Formula  Space group  System  Theory  Remark  V/N [Å³ per atom]  experiment
Pb2Zr2N3F3  Pmmm, no. 47  at 5 GPa  PET-OMat-S (machine-learned potential)  -  14.8  -
Ta5Fe2Co3C5  Pmmn, no. 59  -  PBE  -  10.4  -
YSeH  P-6m2, no. 187  +1% (0001) biaxial strain  PET-OMat-S (machine-learned potential)  -  17.0  -
Al4As3PO16  I-4, no. 82  -  PBE  -  16.8  -
gamma′-TiCo3  -  at 16 GPa  PBEsol  -  10.4  TiCo3 (Pm-3m) at ambient pressure: volume 11.80 Å³/atom (diffraction)
ordered GaP0.75Sb0.25  Amm2, no. 38  -  LDA  -  21.8  -
beta-BiI  -  -  r²SCAN+D3(BJ)  -  40.9  volume 39.78 Å³/atom (diffraction)
CoPd3Ni2  Amm2  +1% biaxial strain in the (001) plane  EAM (force field)  -  13.4  -
Pt2Mo-type VNi2  Immm, no. 71  -  MEAM (force field)  doubtful: it relaxed to a cell whose proportions differ from the given one's by over 8%  12.1  volume 11.57 Å³/atom (diffraction)
BaCdF4  R-3m, no. 166  -  PBE  -  17.1  -
SnSi2Ge3  Imm2  -  PBE  -  24.4  -
YIn2Al2N5  Cm  +2% uniaxial strain along [010]  CHGNet 0.3.0+D3(BJ) (machine-learned potential)  -  13.9  -
ordered PbZr0.5Hf0.5O3  P4mm, no. 99  -  RPBE  -  15.1  -
Mn2CoNiGe2  P-6m2, no. 187  -1.5% (0001) biaxial strain  LDA  -  11.3  -
rock-salt TiC  Fm-3m  -  r2SCAN  -  10.2  volume 10.13 Å³/atom (diffraction)
Cd3InPAs2  P-6m2, no. 187  -  PBE  -  25.9  -
CuAu-ordered Ga2PAs  P-4m2  -  MACE-MPA-0 (machine-learned potential)  -  22.2  -
LaZrBr2  R3m, no. 160  -0.5% (0001) biaxial strain  PBE+D3(BJ)  -  28.6  -
KLaZr2O6  Amm2, no. 38  -  rVV10+U  -  14.5  -
Mg2Zn5O7  Cm, no. 8  +1.2% (001) biaxial strain  SevenNet-0 (machine-learned potential)  -  12.6  -
CoAs  P63mc, no. 186  -  r2SCAN  doubtful  14.9  CoAs (Cmcm): volume 13.43 Å³/atom (diffraction)
AgLi5AlSn  R3m  -  PBEsol  -  16.8  -
AuCuAl2  P-3m1, no. 164  -  PET-OMAD-S (machine-learned potential)  -  16.5  -
YSc3AlN5  R3m  -  PET-OMat-S (machine-learned potential)  -  11.5  -
MgSe2O5  C2/c, no. 15  under uniaxial strain of +1.2% in the [001] direction  PBEsol  -  13.3  -
MnCu2V2O8  P-1, no. 2  -  PBE+U  -  14.2  -
orthorhombic PtSi  -  at 12 GPa  rev-vdW-DF2  -  14.4  PtSi (Pnma) at ambient pressure: volume 14.95 Å³/atom (diffraction)
hexagonal diamond Si  P63/mmc, no. 194  under uniaxial strain of -1.2% in the [1-100] direction  CHGNet 0.3.0 (machine-learned potential)  -  20.3  unstrained Si (Fd-3m): volume 20.02 Å³/atom (300 K, diffraction)
NaNbO3  Amm2, no. 38  -  SevenNet-l3i5 (machine-learned potential)  -  13.1  NaNbO3 (Pbcm): volume 11.92 Å³/atom (diffraction)
Ta3W2C5  C2/m, no. 12  -  PBEsol  -  10.7  -
NiFe  R-3m  -  EAM (force field)  -  10.6  NiFe (P4/mmm): volume 11.49 Å³/atom (diffraction)
ordered HfRuAs0.5P0.5  P-6, no. 174  +2% (0001) biaxial strain  LDA  -  15.3  -